Calculated properties

HSE06 predicts that Li4AgF5 [R-3m, #166] has a calculated direct band gap of 5.09 eV.
r²SCAN+rVV10 gives Rb2As3 [Fmmm, #69] a mass per unit volume of 3.81 g cm⁻³, a decomposition energy ΔEd (compound minus competing phases) of -23 meV atom⁻¹ and a cohesive energy of the solid of 2.71 eV/atom.
r2SCAN predicts that Ti4Co5Si4 [P-43m, #215] has a total magnetic moment per atom of 0.20 Bohr magnetons per atom.
r²SCAN+rVV10 fit to orders, mean field predicts that Cs10Fe2O3Se5 [P-3m1, #164] (transition: Néel) has a molecular-field Néel point (fit to ordered spin states) of 1830 K.
r2SCAN predicts that Ag2AuIn4Sn2 [P-3m1, #164] has a total magnetic moment per atom of 0.00 Bohr magnetons per atom.
r²SCAN+rVV10 predicts that Tl2Ba3Se4 [P-3m1, #164] has a modulus of elasticity in shear of 18.5 GPa and a Young's modulus of 46.7 GPa.
HSEsol predicts that Rb2AgAuCl6 [I4/mmm] has an average volume per atom of 28.0 A^3/atom.
In the lab, BaTiS3 (P63/mmc) shows a volume of 22.92 Å³/atom (diffraction). r2SCAN predicts that hexagonal barium titanium trisulfide [P6_3/mmc, #194] has an average volume per atom of 23.3 A^3/atom.
r2SCAN gives pyrochlore KOs2O6 a mass per unit volume of 6.67 g cm⁻³, a decomposition energy ΔEd (compound minus competing phases) of 20 meV atom⁻¹, a cohesive energy of the solid of 5.11 eV/atom and a density of states at the Fermi level of 0.25 per eV per atom.
r2SCAN gives Ti2TcSi6 [C222, #21] an average volume per atom of 13.5 A^3/atom.
HSE06 predicts that Pb(PF6)2 [P-4m2, #115] has a calculated electronic band gap of 8.10 eV.
r²SCAN+rVV10 predicts that CsOsWO6 [Imma, #74] has a largest local moment of 1.13 μB, a magnetic polarization J of 0.00 T and an energy advantage of parallel spin alignment over the best alternative arrangement of -121 meV per magnetic atom.
r²SCAN+rVV10 predicts that AgIn2VS4 [Fddd, #70] (non-spin-polarized) has a calculated direct band gap of 0.97 eV.
PBE gives sulvanite-type Cu3NbTe4 [P-43m] a calculated direct band gap of 1.39 eV.
r²SCAN+rVV10 gives CsBeSbSe3 [Cmc2_1, #36] a formation energy from the elements of -0.82 eV/atom.
PBE gives NaCaMoN3 [Cc, #9] a total magnetic moment per atom of 0.00 Bohr magnetons per atom.